DFT results

Crystal; Symmetry; Case; Theory; Volume [Å³/atom]; observed
MgZn4CdS6; C2; -; MACE-MPA-0 (machine-learned potential); 21.6; -
zincblende InP; -; (001)-plane biaxial strain: +0.5%; GFN1-xTB (tight binding); 26.8; unstrained InP (F-43m): volume = 25.03 Å³/atom (diffraction)
HfGeO4; Pmn2_1; -; PET-MAD-S 1.6 (machine-learned potential); 17.7; HfGeO4 (I41/a): volume = 10.34 Å³/atom (diffraction)
InCo6TlO8; I4/m; -; PBE+U; 13.1; -